First-principles data

Calculations on rhombohedral Sn₄Ge₃Pb₂Si in R3m with r²SCAN yield a volume of 31.0 Å³/atom.
Calculations on cubic ordered Mg₀.₇₅Zn₀.₂₅Te in P4̄3m with r²SCAN yield a lowest optical phonon at the zone centre (negative if imaginary) of 57.89 cm⁻¹, a mean electronic relative permittivity of 5.566, a long-wavelength refractive index (mean over directions) of 2.359 and a birefringence (extraordinary less ordinary index) of 0.000.
Calculations on cubic ZnAu₄La in F4̄3m with PBEsol (remark: without LO-TO splitting) yield a top optical phonon of 213 cm-1.
Calculations on SrB2Te4 in Cccm with revPBE0 yield a calculated smallest direct gap of 1.858 eV.
With PET-MAD-S 1.6 (machine-learned potential), we obtain for rhombohedral ordered Zn₀.₆Hg₀.₄Te in R3m (in the Cd₃Hg₂Te₅ lattice) (remark: without LO-TO splitting) a top optical phonon of 169 cm-1.
Calculations on cubic Ni₂ZnSb in Fm3̄m with PBEsol yield an energy of formation of -0.14 eV/atom.
Calculations on trigonal Hf₃S₂Se₂Te₂ in P3m1 ((0001)-plane biaxial strain: -2.25%, cell clamped out of plane) with r²SCAN+D3(BJ) (remark: without LO-TO splitting) yield a top optical phonon of 310 cm-1.
Calculations on tetragonal Ni₃Ge in I4/mmm with r²SCAN+rVV10 yield a density of states within about 0.2 eV of the Fermi level of 0.631 states/eV per atom and a mean Fermi velocity of 3.833 10⁵ m/s.
In experiments on OsP2 (Pnnm), the band gap is 1.13 eV (powder, 298 K, diffuse reflectance). With LDA, we obtain for marcasite-type osmium diphosphide a calculated band gap of 0.72 eV.
Calculations on SrPtGe3 in I4mm (at 5 GPa) with r²SCAN yield a lowest optical phonon at the zone centre (negative if imaginary) of 97.72 cm⁻¹.
With SG4, we obtain for orthorhombic Ga₃InAs₂P₂ in Amm2 a volume of 22.5 Å³/atom.
Calculations on orthorhombic La₂S₂Se in Immm with SCAN+rVV10 yield a volume of 32.9 Å³/atom.